{"formula": "Sn5HgSe6", "sg": "C2/m", "xc": "SCAN+rVV10", "calculated band gap [eV]": 0.00}
{"formula": "CsTaOBrCl3", "sg": "P1, triclinic", "xc": "RS-DDH+SOC", "calculated band gap [eV]": 4.38}
{"formula": "HfIrGa", "sg": "F-43m, cubic", "case": "keeping the HfIrSn lattice", "xc": "HSE06", "calculated band gap [eV]": 0.00}
{"formula": "HfMo3C4", "sg": "Cmmm, orthorhombic", "case": "keeping the HfTa3C4 lattice", "xc": "HSE06", "calculated band gap [eV]": 0.00}
{"formula": "SrMg2H6", "sg": "P-31m, trigonal", "case": "biaxial ε∥ = -0.75%, (11-20) plane", "xc": "optPBE-vdW", "calculated band gap [eV]": 3.19}
{"formula": "rhombohedral elemental selenium", "sg": "R-3, rhombohedral", "xc": "DD-PBE0", "calculated band gap [eV]": 2.32, "experiment": "band gap 1.9 eV (rhombohedral (Se6 rings))"}
{"formula": "monoclinic AgCNS", "case": "under an applied pressure of 16 GPa", "xc": "MN15", "calculated band gap [eV]": 4.28, "experiment": "AgCNS (C2/c): band gap 3.4 eV (powder, nanostructure, diffuse reflectance)"}
{"formula": "gahnite (zinc aluminate)", "case": "-0.75% uniaxial deformation along [111]", "xc": "HSE06", "calculated band gap [eV]": 5.98}